1. CuInSiTe4 (space group I-4): r2SCAN+rVV10 cell volume per atom 30.0 Å³ per atom
2. Pa2Co2Al (space group P4/mbm, #127): r²SCAN cell volume per atom 17.6 Å³ per atom
3. full-Heusler ScAu2Al: PBEsol cell volume per atom 17.2 Å³ per atom
4. Ba2As (space group I4/mmm, #139): r2SCAN+rVV10 cell volume per atom 37.0 Å³ per atom; vs experiment: volume 38.07 Å³/atom (diffraction)
5. NbVO5 (space group P4/nmm): r²SCAN cell volume per atom 13.4 Å³ per atom
6. zircon LuVO4: r2SCAN+D4 cell volume per atom 12.7 Å³ per atom; vs experiment: volume 12.80 Å³/atom (298 K, diffraction)
7. CuHg2BS4 (space group I-42m, #121): r2SCAN+rVV10 cell volume per atom 19.2 Å³ per atom
8. Sc3MoN4 (space group P2/c, #13): r²SCAN cell volume per atom 10.9 Å³ per atom
9. RbAgO (space group I4/mmm, #139): r²SCAN cell volume per atom 24.4 Å³ per atom; vs experiment: volume 23.74 Å³/atom (diffraction)
10. Rb2Sn2O3 (space group I213, #199): r2SCAN+rVV10 cell volume per atom 22.5 Å³ per atom; vs experiment: Rb2Sn2O3 (R-3m): volume 23.07 Å³/atom (diffraction)
11. popovite (Cu5O2(AsO4)2): r2SCAN+U cell volume per atom 12.0 Å³ per atom
12. Ba2LuSbO6 (space group Fm-3m): r2SCANh cell volume per atom 14.5 Å³ per atom
13. CsPt2Te3 (space group R-3m, #166): r2SCAN+rVV10 cell volume per atom 32.5 Å³ per atom
14. Mo3NiB3 (space group Cmcm): r²SCAN cell volume per atom 10.2 Å³ per atom
15. CeCu4Ga4Al4 (space group I4/mmm): r²SCAN cell volume per atom 15.3 Å³ per atom
16. Hf4SiC2 (space group Cmcm, #63): r²SCAN cell volume per atom 15.4 Å³ per atom
17. Y2Cu2O5 (space group Pnma, #62): r2SCAN+U cell volume per atom 13.8 Å³ per atom; vs experiment: volume 13.77 Å³/atom (diffraction)
18. Ce4N3F (space group Cmmm): r²SCAN cell volume per atom 16.5 Å³ per atom
19. Sr2ZnIrO6 (space group I4/m, #87): r²SCAN cell volume per atom 12.3 Å³ per atom
20. Pd5SnAs (space group P4/mmm, #123): r²SCAN cell volume per atom 16.3 Å³ per atom
21. Zr2B3 (space group Cmcm, #63): r²SCAN cell volume per atom 11.6 Å³ per atom
22. NbSe5 (space group Cmcm, #63): r²SCAN cell volume per atom 26.2 Å³ per atom
23. ZnInAsSe (space group R3m): r2SCAN+rVV10 cell volume per atom 25.5 Å³ per atom
24. BiSc2O2 (space group I4/mmm): r²SCAN cell volume per atom 17.1 Å³ per atom